DFT results

Task: estimate the r²SCAN result for La4Lu [R-3m, #166].
Answer: volume 36.2 Å³ per atom

Task: estimate the r2SCAN+rVV10 result for Pb4HgTe5 [P3m1, #156].
Answer: volume 34.8 Å³ per atom

Task: estimate the r2SCAN+rVV10 result for hexagonal Cs2NaGaF6.
Answer: volume 16.4 Å³ per atom

Q: What does r²SCAN give for barium metatantalate (BaTa2O6) [Pbam, #55]?
A: The volume is 13.9 Å³ per atom.

Task: estimate the r²SCAN result for LaMgZn2 [P4/mmm, #123].
Answer: volume 21.6 Å³ per atom

Task: estimate the r²SCAN result for MgRhIr2 [Imm2, #44].
Answer: volume 14.3 Å³ per atom

Task: estimate the r²SCAN result for Os2AlSi [P4/mmm].
Answer: volume 13.0 Å³ per atom

Q: What does r2SCAN+rVV10 give for Sr3Bi4I2 [I4/mmm, #139]?
A: The volume is 36.0 Å³ per atom.

Q: What does r²SCAN give for Sr2OF2 [P-3m1, #164]?
A: The volume is 16.6 Å³ per atom.

Task: estimate the r2SCAN+rVV10 result for PrRh2IrB2 [P6222, #180].
Answer: volume 13.5 Å³ per atom

Task: estimate the r2SCAN+rVV10 result for Ba2IrH5 [I4mm, #107].
Answer: volume 16.1 Å³ per atom

Task: estimate the r2SCAN+rVV10 result for CsNiCrI6 [F-43m].
Answer: volume 37.8 Å³ per atom

Task: estimate the r²SCAN result for CaYS2 [I41/amd, #141].
Answer: volume 21.8 Å³ per atom

Task: estimate the r²SCAN result for ZrVO3(PO4) [R-3, #148].
Answer: volume 17.4 Å³ per atom

Task: estimate the r2SCAN+rVV10 result for Li2IrSb [F-43m, #216].
Answer: volume 14.9 Å³ per atom

Q: What does HSE give for silver bismuth ditelluride (AgBiTe2) [R-3m, #166]?
A: The volume is 29.5 Å³ per atom.
Experimentally, AgBiTe2 (P-3m1) has a volume of 29.89 Å³/atom (diffraction).

Task: estimate the r²SCAN result for TlGeBr3 [R-3, #148].
Answer: volume 37.6 Å³ per atom

Task: estimate the r²SCAN result for ThAsBr [Pnma].
Answer: volume 30.0 Å³ per atom

Task: estimate the r2SCAN+rVV10 result for Ca2BiN [Cmcm, #63].
Answer: volume 22.9 Å³ per atom

Q: What does r²SCAN give for LiIr3 [Imm2, #44]?
A: The volume is 13.6 Å³ per atom.
In experiments on LiIr3 (Imm2), the volume is 13.57 Å³/atom (diffraction).

Q: What does r2SCAN+rVV10 give for HgCl4 [I4/m, #87]?
A: The volume is 25.7 Å³ per atom.

Task: estimate the r²SCAN result for Na2NiF6 [P321, #150].
Answer: volume 13.0 Å³ per atom

Q: What does r2SCAN+rVV10 give for Li6ZnTe4 [P63mc]?
A: The volume is 23.3 Å³ per atom.

Q: What does r²SCAN give for CoPdAs [P4/nmm, #129]?
A: The volume is 13.7 Å³ per atom.